1. ordered Ga₀.₂₅Al₀.₇₅Sb in R3m, Hg substitutional on Ga, 1 in every 4 substituted: PET-OMat-S (machine-learned potential) substitution energy 0.8 eV
2. W₂Mo₂Se₆TeS, atomically thin sheet: PBEsol formation energy -0.6 eV per atom
3. ZrMo₂O₈ in P3̄m1, atomically thin sheet, thickness of 2 layers: r2SCAN+D3(BJ) effective mass of electrons 0.64 m0
4. InGa3S4 in P3m1, Br substituting for S (site 3 of 4), 1 in 16: vdW-DF-cx (remark: doubtful: the moment doesn't fit the electron count, so bands are partly filled on this k-mesh) total spin moment per cell 0.778 Bohr magnetons, largest atomic spin magnetic moment 0.113 Bohr magnetons
5. TiNbRu4Al2 in P4/mmm: WC DOS within ~0.4 eV of EF 0.632 states/eV per atom
6. CoRu in Cmcm, (001) surface, 7.8 Å film: PBEsol total magnetic moment per atom 0.6 μB per atom
7. MnP-type NiSi in Pnma: PBEsol lattice constant a 5.084 angstrom, length of lattice vector b 3.371 angstrom, c-axis length 5.511 angstrom, calculated density 6.102 g/cm^3, average nearest-neighbor distance 2.265 angstrom, shortest interatomic contact 2.265 angstrom; vs lab value: a = 5.175, b = 3.332, c = 5.609 Å (diffraction, on the paper's own axes), density 5.86 g/cm³ (B31 (MnP type))
8. Co₂Cu in P3̄m1: MEAM (force field) (remark: without LO-TO splitting) maximum zone-center phonon frequency (no LO-TO splitting) 246 cm^-1